Computed values

When ThNi8Si5 (I4/mcm) is calculated with DFT (r2SCAN), the magnetic moment per atom is 0.00 Bohr magnetons per atom.
When MoF3 (R-3c) is calculated with r²SCAN+U, the V/N is 14.2 Å^3/atom. As measured, MoF3 (R-3c) has a volume of 14.10 Å³/atom (diffraction).
When SnH₄ (C2/c) is calculated with DFT (r2SCAN), the formation energy per atom is 0.25 eV per atom.
When HfTi3B4C2 (P63/mmc) (no spin) is calculated with DFT (r2SCAN), the incompressibility is 250 GPa.
We ran r²SCAN+rVV10 on AlOF (Pmmn) and found that its formation energy per atom is -3.54 eV per atom.
When Mg4Mn5(AsO4)6 (P21/c) is calculated with r²SCAN+U, the largest atomic magnetic moment is 4.28 Bohr magnetons, the volume magnetization μ0M is 0.00 T and the ferromagnetic stabilization energy relative to the lowest competing magnetic order is -8 meV per magnetic atom.
When RbSbO3 (Pm-3m) is calculated with r²SCANh, the calculated energy band gap is 0.00 eV.
We ran r²SCAN+rVV10 on Sc2InCl5F2 (C2/m) and found that its shear elastic modulus is 16.8 GPa and its Young's modulus E is 41.7 GPa.
We ran DFT (r2SCAN) on MnFe₂Se₄ (I222) and found that its V/N is 25.6 Å^3/atom.
We ran HSEsol on LiBaSb (P-6m2) and found that its calculated direct band gap is 1.14 eV, its calculated band gap including spin-orbit coupling is 1.07 eV, its mass per unit volume is 4.76 g cm⁻³ and its energy above the lowest-energy combination of other phases is 57 meV/atom.
We ran hybrid DFT (HSE06) on Cs2TlF3 (P-3m1) and found that its V/N is 26.1 Å^3/atom.
When Cs₂GeBr₄ (I4/mmm) is calculated with HSEsol, the calculated energy band gap is 1.59 eV.